DFT results

| Compound | Space group | Case | lab value | Method | Result |
|---|---|---|---|---|---|
| Ag4PdCuSn2 | No. 6 | substitutional Zn impurity at the Pd site, 1 in 4 | - | GGA-PBEsol | density of states within about 0.4 eV of the Fermi energy 0.291 states/eV per atom |
| AgNiAu2Sn2 | No. 63 | - | - | PET-OMat-S (machine-learned potential) | V/N 20.0 Å3/atom |
| ScSbSe2Te | No. 160 | nanosheet, 1 layer | - | optB88-vdW | computed bandgap energy 1.30 eV |
| wurtzite InN(11-20) surface | - | 5.3 Å film | bulk InN (wurtzite, P63mc): band gap = 0.7 eV (298 K, approximate) | PBE+D4 | computed minimum direct band gap 0.414 eV |
| rock-salt ZrC(110) surface | - | 6.6 Å film | ZrC (Fm-3m): work function = 3.8 eV | PW91 | workfunction 3.03 eV |
| Zr3CN(0001) surface | No. 148 | 21.1 Å film | - | GGA-PBEsol | density of states within about 0.2 eV of the Fermi energy 0.697 states/eV per atom |
| ordered In0.8Al0.2P(100) surface | No. 44 | 8.3 Å film | - | PBE+D3 | VBM depth below vacuum 5.28 eV |
| NaGeN | P63mc | (11-20) surface, 7.8 Å film | - | PBE+D3 | VBM depth below vacuum 2.80 eV |
| rhombohedral Bi | R-3m | (0001) surface, 15.5 Å film | Bi (phase not stated): mean surface energy = 0.55 J/m² (523 K, approximate value) | GGA-PBEsol | surface energy per unit area 0.29 J m-2 |
| Zr2Si | I4/mcm | (101) surface, 4.1 Å film | - | LDA | density of states within about 0.2 eV of the Fermi energy 1.079 states/eV per atom |
| FeSi-type ZrSb | - | - | - | GGA-PBEsol | a 5.614 angstrom; ρ 7.995 g/cc; mean nearest-neighbour distance 2.919 angstrom; shortest nearest-neighbor distance 2.919 angstrom |
| Ni3Sn4 | No. 12 | - | volume = 17.86 Å³/atom (diffraction) | LDA | V/N 17.0 Å3/atom |
| Al2B2PN3 | No. 44 | - | - | PBE+D3(BJ) | V/N 11.6 Å3/atom |
| LiSbSe2 | R-3m | neutral Sb vacancy, 28-atom cell, from the pure elements | - | GGA-PBEsol | formation energy 1.85 eV |
| α-SrSi2(001) surface | - | 9.7 Å film | - | PET-OMat-S (machine-learned potential) | surface energy per unit area 0.70 J m-2 |
| GaAlAs2 | P3m1 | (11-20) surface, 10.1 Å film | - | HSE06@PBE | computed bandgap energy 1.94 eV |